Calculated properties

| Crystal | Space group | measured | Theory | Remark | Result |
|---|---|---|---|---|---|
| orthorhombic PtGe | - | volume = 16.14 Å³/atom (diffraction) | r²SCAN | - | volume 16.5 A^3/atom |
| orthorhombic La4Ni3O10 | Cmce | - | revPBE | in its own antiferromagnetic order | magnetization M 0.00 μB/atom |
| BaTiSi3O9 | P-6c2 | bulk modulus = 117.9 GPa (benitoite, low-pressure hexagonal, single crystal, single-crystal X-ray diffraction compression) | PBE0 | - | compression modulus 120 GPa |
| stannite Cu2ZnGeSe4 | - | - | r2SCAN+rVV10 | - | crystal cohesive energy 3.52 eV/atom |
| palmierite-type Ba3V2O8 | - | volume = 15.70 Å³/atom (diffraction) | GGA-PBEsol | - | volume 15.5 A^3/atom |
| PbBiO2Cl | Cmcm | - | r²SCAN | - | ΔE_f -1.43 eV/atom |
| Mn7SiO12 | I41/acd | formation enthalpy = -4261 kJ/mol, or -2.208 eV/atom (braunite, powder, 298.15 K, phase equilibrium with third-law analysis) | PBE+U | - | ΔE_f -2.17 eV/atom |
| Sc2Al | P63/mmc | - | HSE06+D3 | - | volume 20.2 A^3/atom |
| SbF3 | Ama2 | formation enthalpy = -915.5 kJ/mol, or -2.372 eV/atom (orthorhombic, 298 K) | LAK | - | ΔE_f -2.59 eV/atom |
| fluorapatite (Ca5(PO4)3F) | - | bulk modulus = 98 GPa (fluorapatite) | PET-MAD, Reuss's bound at 300 K, on a structure that the potential relaxed and DFT didn't | - | compression modulus 87 GPa |
| Ba2GdInSe5 | Cmc21 | volume = 29.57 Å³/atom (153 K, diffraction) | LDA | - | volume 28.0 A^3/atom |
| CsCl-type CsBr | - | refractive index = 1.6711 (cubic, single crystal, at 2000 nm, 298 K) | B3LYP | of the electrons alone, at long wavelengths | n 1.64; birefringence 0.000 |
| brannerite-type MgV2O6 | C2/m | a = 9.296, b = 3.5, c = 6.741 Å (monoclinic brannerite-type, powder XRD, on the paper's own axes) | MS2 | - | a 9.297 Å; cell length b 3.454 Å; lattice parameter c 6.746 Å; β angle 112.07 degrees |
| rock-salt AgCl | Fm-3m | C44 = 6.2 GPa (295 K) | LDA | - | second-order elastic constant C33 97.8 GPa; second-order elastic constant C44 4.5 GPa; second-order elastic constant C66 4.5 GPa |
| ScMn2 Laves phase | - | - | HSE06+D3 | - | volume 18.2 A^3/atom |
| InBr3 | C2/m | a = 6.646, b = 11.641, c = 6.633 Å (diffraction, on the paper's own axes) | rVV10 | - | a 6.830 Å; cell length b 11.822 Å; lattice parameter c 6.670 Å; β angle 109.45 degrees |